Calculated properties

formula & symmetry & case & theory & remark & largest spin moment on one atom [μB] & experimental value \\
\hline
Al9Co2Eu & No. 191 & - & PBE & - & 6.594 & - \\
SnMn3 & No. 194 & biaxially strained by +0.5% in the (0001) plane & PBE & - & 1.826 & unstrained SnMn3 (P63/mmc): ordered moment = 3 μB (for Mn, by neutron diffraction) \\
Sn6Mn6Mg & No. 191 & - & PBEsol & - & 2.284 & ordered moment = 2.32 μB (powder, for Mn, 2 K, neutron diffraction) \\
double perovskite ReZnBa2O6 & - & - & PBE & - & 0.711 & - \\
Cr4FeZnS8 & No. 216 & - & HSE03 & not the ground state & 3.485 & - \\
AlFeLa2O6 & No. 148 & biaxially strained by -1% in the (0001) plane & PBEsol & - & 0.874 & - \\
Ni5EuCa4 & No. 11 & - & PBE+U & - & 6.740 & - \\
Mn2CaSrO5 & No. 47 & - & HSEsol & - & 3.363 & - \\
sodium manganese(III) oxide (NaMnO2) & No. 2 & - & PBEsol & - & 3.462 & ordered moment = 2.92 μB (for Mn, neutron powder diffraction) \\
Bi2FeAlO6 & R3 & +3% uniaxial strain along [0001] & LDA+U & - & 4.188 & - \\
PrBiTe2Cl2 & P4mm & - & r2SCAN & - & 1.886 & - \\
LiMnO2 & Fddd & -1.5% biaxial strain in the (001) plane & RPBE & - & 3.369 & LiMnO2 (Pmmn): ordered moment = 3.69 μB (for Mn, at 11 K, by neutron diffraction, on a powder) \\